LiAgTa2O6 (R3), neutral Ta-on-Ag antisite, 40-atom cell, from the pure elements; PET-OMat-S (machine-learned potential); formation energy E_f: -0.32 eV
NiBr2, Te substituting for Br in a sheet, 1 in 24; r²SCAN; net spin magnetic moment per cell: 23 Bohr magnetons; maximum site-projected spin moment: 1.539 Bohr magnetons
Re2C (P63/mmc), neutral Re monovacancy (VRe), supercell of 24 atoms; r²SCAN; average outward breathing displacement of the defect's nearest neighbours: 0.022 Å; maximum host-atom displacement: 0.116 Å
TiCoNi2Al2 (Amm2); SevenNet-l3i5 (machine-learned potential) (remark: doubtful: it relaxed to a cell whose proportions differ from the given one's by over 8%); G_VRH: 40.28 GPa; Young's modulus E in the Hill approximation: 111.4 GPa; Hill-averaged Poisson ratio: 0.382; vL (polycrystal): 5.812 km s⁻¹; aggregate shear-wave velocity VS: 2.536 km s⁻¹; Debye temperature derived from elastic moduli: 369.5 K
La5Sb3 (P63/mcm), neutral La monovacancy (VLa) (8-fold site), supercell of 32 atoms; r²SCAN; density of states within about 0.4 eV of the Fermi energy: 0.954 states/eV per atom
ordered Mg0.25Zn0.75O (Pm-3m); PET-OMat-S (machine-learned potential); Debye temperature derived from elastic moduli: 536.5 K
ordered TiSi0.75Ge0.25 (P2/m); r²SCAN; density of states within about 0.4 eV of the Fermi energy: 0.515 states/eV per atom
Ga2Al3As5 (Cm), (11-20) surface, 6.0 Å film; r²SCAN; ionisation energy: 5.50 eV
RuTa (R-3m); MACE-MPA-0 (machine-learned potential); mean atomic volume: 16.2 Å^3/atom; vs measured: RuTa (P4/mmm): volume 15.37 Å³/atom (diffraction)
VNb2TaO8 (C222); GGA-PBEsol; mean atomic volume: 12.0 Å^3/atom
W2TaN3 (10-10) surface (P-62c), 13.0 Å thin film; GGA-PBE; density of states within about 0.2 eV of the Fermi energy: 0.511 states/eV per atom
Ti2SiTe6 (C2/m); revPBE; density of states within about 0.2 eV of the Fermi energy: 0.461 states/eV per atom